Crystal & Symmetry & Case & expt. & Theory & Theoretical band-gap energy [eV] \\
\hline
In$_{5}$AsSb$_{4}$ & R3m & - & - & GGA-PBEsol & 0.00 \\
SiGe & Amm2 & in the SiSn lattice & Si0.5Ge0.5 (alloy, amorphous): optical gap = 1.43 eV (film, hydrogenated a-Si,Ge:H, about 50 at.% Ge, magnetron sputtered, Tauc plot) & rev-vdW-DF2 & 0.00 \\
antiperovskite Mg$_{3}$NAs & - & at a pressure of 2.5 GPa & - & r²SCAN & 2.06 \\
LiSr$_{2}$BiO & P4/mmm & - & - & PBEsol+D3(BJ) & 0.00 \\
CS$_{14}$ & R$\bar{3}$m & at a pressure of 6 GPa & - & RS-DDH & 3.30 \\
TiAs$_{2}$O$_{6}$F$_{2}$ & P$\bar{3}$m1 & in the HfAs$_{2}$O$_{6}$F$_{2}$ lattice & - & optB86b-vdW & 2.32 \\
CdBe$_{2}$S$_{2}$Se & Imm2 & - & - & r²SCAN & 2.15 \\
PdSiTe & F$\bar{4}$3m & - & - & HISS+SOC & 0.00 \\
CaGe4O9 & C2 & - & - & GGA-PBEsol & 3.19 \\
MgZrZn & P4/nmm & +1.2% (001) biaxial strain & - & HSE12s & 0.00 \\
GdRhH$_{6}$ & R$\bar{3}$m & - & - & HSE & 1.79 \\
InGa$_{6}$AlN$_{8}$ & P$\bar{4}$2m & - & - & HSE & 2.80 \\
chalcopyrite CuAlS$_{2}$ & - & -1.5% (110) biaxial strain & unstrained CuAlS2 (I-42d): band gap = 3.5 eV (optical absorption and thermoreflectance) & HISS & 3.57 \\
Hf2SnSiO8 & Cmm2 & - & - & mTASK & 4.98 \\
ScZr$_{4}$Mg & Cmmm & - & - & GGA-PBEsol & 0.00 \\
AuSn & Pnma & - & AuSn (B8_1, P63/mmc): band gap = 0 eV (a metal, no gap) & HSE & 0.00 \\